1. akimotoite (MgSiO3) in R-3, No. 148, (10-11) surface plane, 7.8 Å thin film: rigid-ion Morse (force field) surface energy 1.70 J/m²
2. Al, point defect Pb(Al), dopant: Pb, 3.7%: r²SCAN density of states within about 0.4 eV of the Fermi level 0.426 states/eV per atom
3. Pb2SSe in R-3m, (11-20) surface, 4.2 Å film: GGA-PBE ionization potential 4.62 eV
4. NbYO4 (010) in P2/c, No. 13, 10.8 Å thin film: r²SCAN (remark: doubtful: it includes the strain energy of another functional's geometry) surface energy 1.46 J/m²
5. Al2AsSb (11-20) in R3m, No. 160, 4.2 Å thin film: HSE06@PBE calculated band gap 2.34 eV
6. RbCsF2 (11-20) in R-3m, No. 166, 8.4 Å thin film: HSE06@PBE electron affinity 0.74 eV
7. Ga2TeSe in P63mc, No. 186, 2D slab, 3-layer slab: r2SCAN+D3(BJ) hole mass (harmonic mean over directions) 2.251 m_e
8. NiPdGe (100) in P4/nmm, No. 129, 3.6 Å thin film: RPBE (remark: doubtful: it includes the strain energy of another functional's geometry) surface energy 1.32 J/m²
9. MoTi3Si2C6 in C2, No. 5, neutral point defect V(C) (site 1 of 3), cell size N_atoms = 36: r2SCAN+SOC density of states within about 0.4 eV of the Fermi level 0.448 states/eV per atom
10. MoW3S8 in Pmm2, No. 25: LDA calculated widest gap near the Fermi level 0.758 eV, calculated gap between filled and empty levels 0.758 eV [observed: Mo0.25W0.75S2 (alloy, P63/mmc): optical gap = 1.9 eV (1 layer, reflectance contrast at room temperature)]
11. RuFe7 in Im-3m, No. 229, neutral point defect V(Ru), 32-atom supercell, Ru-rich conditions: MACE-MPA-0 (machine-learned potential) defect formation energy 1.65 eV
12. t-ZrO2 (100), 5.4 Å thin film: LDA electron affinity 2.47 eV [observed: ZrO2 (phase not stated): electron affinity = 2.4 eV]